DFT results

monoclinic ordered Ta2.5Nb0.5S4 [Pm], at 1.5 GPa by r2SCAN → first-shell Ta bond distance (max.) 2.844 Å, volume change -1.530 %
NaCl-type tin arsenide by PBEsol+SOC → N(E) within ~0.2 eV of EF 0.316 states/eV per atom
orthorhombic In3Al2B3P8 [P222], +2% biaxial strain in the (010) plane by MS-B86bl → computed direct gap Eg,dir 0.992 eV
cubic ScNi2Cd [Fm-3m] by r2SCAN → density ρ 7.616 g/cm3, average distance from each atom to its closest neighbor 2.690 Å, unit-cell parameter a 6.211 Å, mean Ni-site bond distance (CN = 8) 2.690 Å
tetragonal YAg2Pb2 [I4/mmm] by r2SCAN → second-order elastic constant C33 86.75 GPa, second-order elastic constant C44 9.43 GPa, Poisson's ratio (Voigt–Reuss–Hill average) 0.411, polycrystalline longitudinal sound velocity 2.881 km/s, polycrystalline transverse sound velocity 1.119 km/s, Debye temperature derived from elastic moduli 128.7 K
Ta2Nb2Ru5 [Immm] by r2SCAN → N(E) within ~0.2 eV of EF 0.814 states/eV per atom, G_VRH 93.49 GPa, Hill-averaged Young's modulus 249.8 GPa, Poisson's ratio (Voigt–Reuss–Hill average) 0.336, polycrystalline longitudinal sound velocity 5.501 km/s, polycrystalline transverse sound velocity 2.735 km/s
cubic RbNaMnH6 [F-43m] by WC → net spin moment 0.33 μB per atom
YCo2B2 [I4/mmm], on the lattice of YCo2P2 by r2SCAN → N(E) within ~0.2 eV of EF 0.692 states/eV per atom
monoclinic Ag5Sn3 [C2/m] by HSE03 → N(E) within ~0.2 eV of EF 0.293 states/eV per atom
C13H6F4O4Te [P212121] by rVV10 → density ρ 2.265 g/cm3, average distance from each atom to its closest neighbor 1.293 Å, cell parameter along the b axis 7.379 Å, c 26.88 Å, mean Te-site bond distance (CN = 2) 2.085 Å
trigonal Nb3Co2NiSi3 [P3m1], -1% uniaxial strain along [0001] by r2SCAN → N(E) within ~0.2 eV of EF 0.388 states/eV per atom, strain energy per atom 1.050 meV per atom, stress along the uniaxial loading direction (positive for tension) -1.855 GPa
FeSb2O6 [P-31m] by PBEsol → net spin moment 0.45 μB per atom
Ta4Mo3 [I4/mmm], -1% uniaxial strain along [100] by EAM (force field) → strain energy per atom 0.966 meV per atom, stress along the uniaxial loading direction (positive for tension) -1.825 GPa
monoclinic K3CeAs2S8 [P2_1/c], on the lattice of K3CeP2S8 by HSE06 → net spin moment 0.07 μB per atom
cubic HfPdMnGa [F-43m] by WC → N(E) within ~0.2 eV of EF 0.402 states/eV per atom, average electron speed at the Fermi level 1.883 10⁵ m/s
cubic lutetium fluoride [Pm-3m], +2.4% uniaxial strain along [001] by PBEsol → ε(0) 6.6 [observed: unstrained LuF3 (Pnma): static permittivity = 9.093 (along a, 295 K, polarized infrared reflectance)]
tetragonal zircon bismuth vanadate [I4_1/amd], -2.4% biaxial strain in the (001) plane by PET-OMat-S (machine-learned potential) → strain energy per atom 10.38 meV per atom, mean in-plane stress (negative in compression) -4.895 GPa
rhombohedral Ta3Ti3Ir2 [R32] by MACE-MPA-0 (machine-learned potential) → second-order elastic constant C44 52.06 GPa, Poisson's ratio (Voigt–Reuss–Hill average) 0.385, polycrystalline longitudinal sound velocity 4.515 km/s, polycrystalline transverse sound velocity 1.956 km/s, Debye temperature derived from elastic moduli 259.3 K
monoclinic WMoSSe3 [P2_1/m], at 1 GPa by r2SCAN+D3(BJ) → unit-cell parameter a 5.640 Å, cell parameter along the b axis 3.259 Å, c 12.73 Å, density ρ 7.789 g/cm3, average distance from each atom to its closest neighbor 2.459 Å, minimum first-shell distance around Mo 2.408 Å
tetragonal Cu4Si [I4/m] by r2SCAN → enthalpy of formation -0.05 eV per atom
orthorhombic nickel monosilicide [Pmmn] by r2SCAN → volume 11.3 Å3/atom [observed: NiSi (Pnma): volume = 12.10 Å³/atom (diffraction)]
trigonal CaInVF6 [P312], +2% uniaxial strain along [0001], other dimensions held by PBEsol → computed energy band gap 0.00 eV
monoclinic InGa5Al2As8 [C2], at 1.5 GPa by HSE06 → computed direct gap Eg,dir 1.543 eV, harmonic average of the effective mass of holes over crystal directions 0.172 m0
hexagonal strontium digallide [P6/mmm], +4.5% uniaxial strain along [1-100] by r2SCAN (remark: without LO-TO splitting) → highest-frequency Γ mode without LO–TO splitting 212 1/cm